Within GGA-PBEsol, zinc silicon phosphide (ZnSiP2) (Pna21) (ε_[100] = -0.75%, uniaxial) is found to have a volume of 18.7 Å³ per atom.

In6P4AsSb (P3m1) was studied in PET-OMat-S (machine-learned potential), where its volume equals 28.5 Å³ per atom.

Within HSE, MgBa5 (C2/m) is found to have a volume of 59.1 Å³ per atom.

Within r²SCAN+D3(BJ), Bi2Au2O2SSe (P4mm) is found to have a volume of 18.1 Å³ per atom.

InAlCdS2Te2 (C2) was studied in PET-MAD-S 1.6 (machine-learned potential), where its volume equals 29.6 Å³ per atom.

Within r²SCAN, Ag5FCl4 (I4/mmm) is found to have a volume of 21.3 Å³ per atom.

Cu3W (Immm) was studied in TM, where its volume equals 12.5 Å³ per atom.

Within r²SCAN0, Ga2In2PSb3 (P3m1) is found to have a volume of 29.1 Å³ per atom.

BAlN2 (Pca21) ((001) biaxial strain, ε = +1.5%) was studied in GGA-PBEsol, where its volume equals 8.0 Å³ per atom.

Within r²SCAN+rVV10, 6R-tantalum diselenide ((0001) biaxial strain, ε = +0.5%) is found to have a volume of 22.2 Å³ per atom. Measurements on unstrained TaSe2 (P63/mmc) find a volume of 21.58 Å³/atom (diffraction).

ordered HgSe0.8Te0.2 (R3m) ((0001) biaxial strain, ε = +3%) was studied in SOGGA11, where its volume equals 35.3 Å³ per atom.

Within HSE, RhPd3La4 (P-1) is found to have a volume of 25.2 Å³ per atom.

Within MACE-MPA-0 (machine-learned potential), YNaRbCsCl6 (F-43m) ((001) biaxial strain, ε = -0.8%) is found to have a volume of 31.5 Å³ per atom.

Ruddlesden–Popper Nb2SrLi2O7 (I4/mmm) ((001) biaxial strain, ε = +0.5%) was studied in PET-MAD-S 1.6 (machine-learned potential), where its volume equals 11.8 Å³ per atom. When unstrained Nb2SrLi2O7 (I4/mmm) is measured, the volume is 11.76 Å³/atom (diffraction).

Within r²SCAN, Pb2SeTe (P4/mmm) is found to have a volume of 32.3 Å³ per atom.

Within GGA-PBEsol, RaSrSTe (Cm) is found to have a volume of 35.5 Å³ per atom.

Within r²SCAN+D3(BJ), C18H16S2 (P21/c) (P = 4.5 GPa) is found to have a volume of 8.1 Å³ per atom. Experiment gives C18H16S2 (P21/c) at ambient pressure a volume of 10.58 Å³/atom (300 K, diffraction).

Cd6S5Se (R3m) was studied in GGA-PBEsol, where its volume equals 25.4 Å³ per atom.

Within r²SCAN, CaInSi (P63/mmc) (at 2 GPa) is found to have a volume of 22.1 Å³ per atom.

Cu5Ni2Al (C2/m) (P = 5 GPa) was studied in r²SCAN, where its volume equals 11.1 Å³ per atom.

D022 vanadium trialuminide ((110) biaxial strain, ε = +2%) was studied in r²SCAN, where its volume equals 14.9 Å³ per atom.

Within GGA-PBEsol, Ge2SnSiP4 (I-4) (remark: doubtful: it relaxed to a cell whose proportions differ from the given one's by over 8%) is found to have a volume of 19.9 Å³ per atom.

IrCo5Ti6 (Immm) (ε_[010] = -1%, uniaxial) was studied in r²SCAN, where its volume equals 13.6 Å³ per atom.

Ni4Mo (I4/m) was studied in PET-OMat-S (machine-learned potential), where its volume equals 11.6 Å³ per atom. Measurements on it find a volume of 11.66 Å³/atom (diffraction).